DFT results

According to r2SCAN meta-GGA, an O atom (bonded to 1 In and 2 Ga at 1.87 to 2.16 Å) in amorphous In-Ga oxide (In:Ga = 1:1) (defect-free, quenched sample 5) (remark: such values missed their lab check; a learned potential made the glass) has a ¹⁷O C_Q of 5.70 MHz and an EFG asymmetry parameter η of 0.26.
According to harmonic transition-state theory on RPBE//rev-vdW-DF2, Al(C₂H₅)₃Br* → Al(C₂H₅)₂Br* + C₂H₅* on D0₂₃ ZrAl₃(110) (Al-terminated) has a log₁₀ of the forward rate constant kf (s⁻¹) at 200 °C of 8.4, a log₁₀ of the forward rate constant kf (s⁻¹) at 300 °C of 9.2, a log₁₀ of the forward rate constant kf (s⁻¹) at 400 °C of 9.7 and a log10 of the site-normalized backward rate constant in s⁻¹ at unit coverages, 300 °C of 5.7.
At the PBE0-D3(BJ)//ωB97X-D3(BJ) level, the gas-phase protolysis SiCl2(OH)2 + H2O → SiCl(OH)3 + HCl (remark: the same calculation in ωB97M-V missed its lab check on activation energies; part of the path wasn't followed, so the barrier may be higher) shows an activation enthalpy at 298 K relative to the separated reactants on the singlet surface of 45.9 kJ mol⁻¹.
In experiments on TiO2 (P42/mnm), a = 4.583 Å (rutile, ceramic, powder XRD). According to RPBE, tetragonal titanium dioxide [P4₂/mnm] (rutile-type) has an a of 4.687 Å and a lattice constant c of 2.979 Å.
At the RPBE-D3//r²SCAN+rVV10 level, NF₃ precursor or reactant on an unpassivated monoclinic HfO₂(001) surface (adsorbed as the whole molecule, 0.95 per square nanometre) (remark: not checked against measurements; the surface is metastable, as it has a lower form; at best metastable, as a reacted form is lower in r2SCAN+rVV10) shows an electronic adsorption energy ΔE_ads, exothermic negative of -0.12 eV.
According to r²SCAN molecular dynamics, the recoil ejection of Zn from the surface of fluorinated wurtzite ZnO(0001), with 5.6 bridging F per nm² (kick along the outward normal to Zn, 3 Zn-O and 2 Zn-F bonds to the surface, 1.10 Å below the highest atom, 1.08 nm² cell at 0 K) (remark: not checked against measurements; may be off, as the trajectory didn't conserve energy well; it passes close to another atom) has a threshold kick energy for the Zn to escape as ZnF₂ of 5.68 eV.
According to r²SCAN+rVV10 on rescaled r²SCAN geometries, the Cl interstitial in hexagonal titanium [P6₃/mmc] (minimum-energy position, CN = 6 (Cl–Ti), via dissociation of HCl into dissolved Cl and free H₂) (remark: not checked against measurements) has a solution energy E_sol excluding zero-point energy of 0.13 eV and a solution energy E_sol with r²SCAN ZPE of 0.14 eV.
At the LDA + Kubo-Greenwood on PBEsol geometries level, randomly placed Mg atoms on Al sites in RhAl [Pm-3m] (6.1 per 100 lattice sites, or 12% of the Al sites, atoms at rest, averaged over directions) (remark: over 15% unsure, as the sampled cells differ; the extrapolation to zero broadening is over 20% unsure; the cells have too few levels near the Fermi level for a sure extrapolation; may be somewhat high, as the method gives the perfect crystal a resistivity too) shows a residual resistivity ρ0 of 4.5 μΩ-cm and a residual resistivity per unit defect concentration of 0.73 μΩ cm per % of sites.
At the r²SCAN+rVV10 level, the TaC(100)-supported Fe_3 cluster (bare support) (no chemical reaction with the support) (remark: this method missed its lab check) shows an energy of the heaped or upright form relative to the flat-lying form of 2.00 eV.
At the harmonic transition-state theory on rev-vdW-DF2 level, the transfer of one nitrogen atom from N₂O* to the surface, leaving NO*, on Ir(111) initially covered with 1.9 Cp rings/nm² (A = 1.61 nm²) (remark: this method missed its lab check on clean surfaces' barriers; the layer rearranges into a lower form than its reference; the layer has a lower arrangement that the search missed; the barrier may be too high, as the path starts above the reactants' lowest state; counts from the reactant's rearranged layer; the top may be too high, as its layer is in a higher form than the reactant's) shows a log₁₀ of the forward rate constant kf (s⁻¹) at 200 °C of 6.0, a log₁₀ of the forward rate constant kf (s⁻¹) at 300 °C of 7.3 and a log₁₀ of the forward rate constant kf (s⁻¹) at 400 °C of 8.2.
According to DD-r²SCAN, a K-for-Ga substitution in beta-gallium oxide [C2/m] (Ga sublattice position coordinated by 6 O atoms, mean separation 2.00 Å, total spin magnetization 0 μB (charge state 0), 1 μB (charge state -1)) (remark: a lower electronic state was found; one charge is never the lowest (negative U); one vibration describes it poorly; the host also self-traps holes; such barriers missed their lab check, and real ones can be far lower) has an Eb,p (classical, CC diagram, q = -1 before capture) of 0.42 eV.
At the HSE06 hybrid DFT level, Si_C near the nitrided SiO₂/4H-SiC(112̄0) interface (distance to interface 2: 2.1 Å, within 4H-SiC, site coordination: 4 Si) (remark: one site in one model; this method missed its lab check) shows an ε_vert(+1 → 0) − E_VBM of 4H-SiC of 0.96 eV, a relaxation energy after the vertical transition from charge +1 to 0 of 0.68 eV, an ε_vert(0 → +1) − E_VBM of 4H-SiC of -0.15 eV, a relaxation energy after the vertical transition from charge 0 to +1 of 0.43 eV and a mass-weighted structural difference between the equilibrium geometries in charge states +1 and 0 of 1.5 amu^½ Å.